Simulation summary

Calculations on CuZnSSe [P3m1] (+2% biaxial strain in the (10-10) plane) with DFT-PBE yield a lattice constant c of 6.666 Å, a density of 4.755 g/cm³, a mean distance to the nearest neighbour of 2.347 Å, a shortest distance from S to its first shell of neighbours of 2.322 Å, a longest distance from S to its first shell of neighbours of 2.356 Å and a strain normal to the (10-10) plane of -2.097 %.
With DFT-PBE, we obtain for IrNa₄O₄ [#87] (uniaxial strain ε = -1.2% along [110]) a lattice constant c of 4.783 Å, a density of 4.642 g/cm³, a mean distance to the nearest neighbour of 2.099 Å, a shortest distance from Ir to its first shell of neighbours of 1.936 Å, a longest distance from Ir to its first shell of neighbours of 1.937 Å and a mean transverse strain of 0.205 %. Experimentally, unstrained IrNa4O4 (tetragonal, I4/m) has a = 7.184, c = 4.725 Å (300 K, powder XRD).
Calculations on ordered In₀.₅Al₀.₅P₀.₅Sb₀.₅ [#115] (uniaxial strain ε = -1% along [100]) with DFT-PBEsol yield a lattice constant c of 12.08 Å, a density of 4.545 g/cm³, a mean distance to the nearest neighbour of 2.536 Å, a shortest distance from Al to its first shell of neighbours of 2.448 Å, a longest distance from Al to its first shell of neighbours of 2.630 Å and a mean transverse strain of 0.275 %.
With PBE+D3(BJ), we obtain for ScAuSTe [#160] (remark: doubtful) a lattice constant c of 19.89 Å.
Calculations on Be₃InPBi₂ [#187] with DFT-r2SCAN (remark: doubtful) yield a lattice constant c of 12.86 Å.
With DFT-PBE, we obtain for Nb₂ZrHf₂N₅ [#107] (+1.6% (100) biaxial strain) a lattice constant c of 22.97 Å, a density of 10.03 g/cm³, a mean distance to the nearest neighbour of 2.247 Å, a shortest distance from N to its first shell of neighbours of 2.230 Å, a longest distance from N to its first shell of neighbours of 2.396 Å and a strain normal to the (100) plane of -1.107 %.
Calculations on Cd₂LaKO₄ [#123] (uniaxial strain ε = +0.5% along [100]) with DFT-PBEsol yield a lattice constant c of 6.944 Å, a density of 6.036 g/cm³, a mean distance to the nearest neighbour of 2.320 Å, a shortest distance from Cd to its first shell of neighbours of 2.165 Å, a longest distance from Cd to its first shell of neighbours of 2.182 Å and a mean transverse strain of -0.164 %.
Calculations on HfWN2 [P-6m2] (+2% biaxial strain in the (10-10) plane) with DFT (LDA) yield a lattice constant c of 5.920 Å, a density of 14.91 g/cm³, a mean distance to the nearest neighbour of 2.176 Å, a shortest distance from Hf to its first shell of neighbours of 2.320 Å, a longest distance from Hf to its first shell of neighbours of 2.353 Å and a strain normal to the (10-10) plane of -1.165 %.
With DFT-PBEsol, we obtain for VSrEuO₄ [#107] (uniaxial strain ε = -2% along [100]) a lattice constant c of 12.46 Å, a density of 6.714 g/cm³, a mean distance to the nearest neighbour of 2.064 Å, a shortest distance from V to its first shell of neighbours of 1.853 Å, a longest distance from V to its first shell of neighbours of 2.046 Å and a mean transverse strain of 0.520 %.